We ran DFT (PBE) on a 2D sheet of titanium disulphide (remark: without LO-TO splitting) and found that its top zone-centre optical mode is 374 cm-1. When trigonal Ge2 Sb1 Sc1 Te5 (space group P3m1) is calculated with hybrid DFT (HSE06), the theoretical band-gap energy is 0.6 eV. We ran SevenNet-0 (machine-learned potential) on orthorhombic Ag1 Cu1 In1 Ru1 (space group Pmmm) and found that its formation energy from the elements is 0.2 eV/atom. In the lab, Mo1 S2 Se2 W1 (alloy, P63/mmc) shows an optical gap of 1.74 eV (nanostructure, UV-Vis absorbance). When hexagonal Mo1 S2 Se2 W1 (space group P-6m2) (+2.4% isotropic strain within the (0001) plane) is calculated with optB86b-vdW, the theoretical direct band gap is 0.388 eV. We ran MACE-MPA-0 (machine-learned potential) on SbGaAs2 (space group R3m) and found that its V/N is 29 Å3/atom. In experiments on unstrained MoP (hP2, P-6m2), a = 3.23 Å. In experiments on unstrained MoP (hexagonal, P-6m2), the density is 7.34 g/cm³ (298 K). When hexagonal molybdenum monophosphide (-1% isotropic strain within the (0001) plane) is calculated with DFT (PBE), the a-axis lattice constant is 3.211 Å, the c is 3.216 Å, the calculated density is 7.340 g/cm³, the average nearest-neighbour interatomic distance is 2.454 Å, the shortest bond length from Mo to its first coordination sphere is 2.454 Å and the longest Mo bond length in the first coordination shell is 2.454 Å. When VCr2O6 (space group Cmmm) is calculated with PET-OMat-S (machine-learned potential), the minimum optical phonon frequency ω_min at the Γ point (imaginary modes negative) is -105.5 cm-1. We ran mBJ on rhombohedral Ge1 O6 Ti1 Zn2 (space group R3) and found that its hole effective mass (harmonic mean over directions) is 2.931 m_0. Experiment gives ScN (Fm-3m) a volume of 10.94 Å³/atom (diffraction). We ran MACE-MPA-0 (machine-learned potential) on hexagonal scandium(III) nitride (space group P63/mmc) (optimized from the NiAs prototype) and found that its V/N is 12 Å3/atom. When monoclinic C1 Li2 Se3 (space group C2/m) is calculated with DFT (PBE), the formation energy from the elements is -0.2 eV/atom. We ran DFT (PBE) on a 2D sheet of Ga2 S1 Se1 and found that its VBM depth below vacuum is 6.0 eV. We ran DFT (PBE) on delafossite AgTaN2 (space group R-3m) (+1% isotropic strain within the (0001) plane) and found that its V/N is 14 Å3/atom. We ran DFT (PBE) on cubic Si7 Sn1 (space group P-43m) and found that its theoretical direct band gap is 0.207 eV. When a 2D sheet of germanium(II) sulfide is calculated with GLLB-SC, the theoretical direct band gap is 3.092 eV. When trigonal C2 Si1 Zr1 (space group P3m1) is calculated with DFT (PBEsol), the formation energy from the elements is 0.0 eV/atom. As measured, unstrained Ge (4-layer polytype, P63/mmc) has a highest zone-centre phonon of 299 cm⁻¹ (powder, Raman). We ran AM05 on hexagonal-diamond germanium (space group P63/mmc) (under uniaxial strain of +1.6% in the [11-20] direction) (remark: without LO-TO splitting) and found that its top zone-centre optical mode is 283 cm-1. We ran DFT (PBEsol) on trigonal B1 Ga1 N2 (space group P3m1) and found that its hole effective mass (harmonic mean over directions) is 0.710 m_0, its Voigt–Reuss–Hill shear modulus is 137.8 GPa, its isotropic Young's modulus in the Voigt–Reuss–Hill (VRH) scheme is 348.2 GPa, its single-crystal elastic constant C11 is 399.1 GPa and its single-crystal elastic constant C12 is 162.8 GPa. We ran DFT (LDA) on trigonal Al4 Ga1 In1 N6 (space group P3m1) (+3% isotropic strain within the (10-10) plane) and found that its CBM effective mass is 0.29 m_0. We ran SevenNet-l3i5 (machine-learned potential) on monoclinic N2 O1 Si1 Zr1 (space group Cc) and found that its K0 is 139 GPa. We ran DFT (PBEsol) on Fe3Ni (space group Fm-3m) (at 9 GPa) (remark: doubtful) and found that its density of electronic states g(E) within roughly 0.2 eV on either side of the Fermi level is 1.271 states/eV per atom. When trigonal Pb3 S1 Se5 Zn3 (space group P3m1) is calculated with RPBE, the hole effective mass (harmonic mean over directions) is 1.489 m_0. In experiments on unstrained CaLa2S4 (Th3P4 type, I-43d), the band gap is 2.7 eV (powder). When CaLa2S4 (space group I-42d) (+2% biaxial strain in the (001) plane, other dimensions held) is calculated with vdW-DF2, the theoretical band-gap energy is 2.2 eV. We ran DFT (PBEsol) on orthorhombic Hf1 Pb3 S9 Zr2 (space group Cmmm) (remark: doubtful) and found that its hole effective mass (harmonic mean over directions) is 0.777 m_0. We ran MACE-MPA-0+D3(BJ) (machine-learned potential) on tetragonal Al2 O6 Sr1 Ti1 (space group I-42m) (remark: without LO-TO splitting) and found that its top zone-centre optical mode is 787 cm-1.